DFT results

- Co2 Cu3 Mo3 (space group #155): GGA-PBEsol D(E) averaged from about 0.2 eV below to about 0.2 eV above EF 0.984 states/eV per atom
- Al3 As2 B4 P5 (space group #44): mBEEF formation enthalpy -0.32 eV atom⁻¹
- Cu3 V1 Zr2 (space group #123): PET-OMat-S (machine-learned potential) mean atomic volume 15.9 Å3/atom
- Co2 Si3 V1 (space group #160): SevenNet-0 (machine-learned potential) (remark: without LO-TO splitting) highest Γ-point phonon frequency 370 1/cm
- BaMg2Au2 (space group I4/mmm), +0.75% uniaxial strain along [001]: GGA-PBEsol D(E) averaged from about 0.2 eV below to about 0.2 eV above EF 0.481 states/eV per atom, energy relative to the unstrained structure 0.146 meV per atom, uniaxial stress (+ tensile, − compressive) 0.337 GPa
- Al2 O6 Sn1 Zn1 (space group #146), ordered R3 structure with 46% unlike-atom pairs: GGA-PBEsol mean atomic volume 9.9 Å3/atom
- Ca2Au5Al2 (space group P4/mmm), +1% biaxial strain in the (100) plane, other dimensions held: BLYP (remark: doubtful) D(E) averaged from about 0.2 eV below to about 0.2 eV above EF 0.489 states/eV per atom
- C₈H₄N₂ (space group #14): r²SCAN+D3(BJ) mean atomic volume 11.0 Å3/atom [measured: volume 11.77 Å³/atom (293 K, diffraction)]
- Au5 Cu1 (space group #189): r²SCAN ρ_calc 17.35 g cm⁻³, average distance from each atom to its closest neighbor 2.821 Å, unit cell dimension a 4.937 Å, c-axis length 4.754 Å, ⟨d⟩ from the Cu site to its 12 NNs 2.861 Å
- RbK5As2 (space group P3m1): r²SCAN formation enthalpy -0.45 eV atom⁻¹
- C4H12Br4FeAs (space group F-43m), +1.5% shear strain between [001] and [110]: r²SCAN+rVV10 magnetization M 0.23 μB/atom
- MoAlO2 (space group R-3m): rSCAN D(E) averaged from about 0.2 eV below to about 0.2 eV above EF 0.260 states/eV per atom, avg. Fermi velocity vF 6.648 10⁵ m/s
- Co1 Cu4 Nb1 (space group #216), -3% (001) biaxial strain: r²SCAN mean atomic volume 11.8 Å3/atom
- O2 Sn1 (space group #61): SevenNet-0 (machine-learned potential) mean atomic volume 13.2 Å3/atom [measured: O2 Sn1 (P42/mnm): volume 11.91 Å³/atom (diffraction)]
- diamond cubic Sn: PBEsol+SOC mean atomic volume 35.1 Å3/atom [measured: volume 34.19 Å³/atom (diffraction)]
- C₄H₁₂Br₆O₄Ta₂ (space group #2), -4.5% (001) biaxial strain: r²SCAN+D3(BJ) (remark: doubtful) me* 4.72 m_0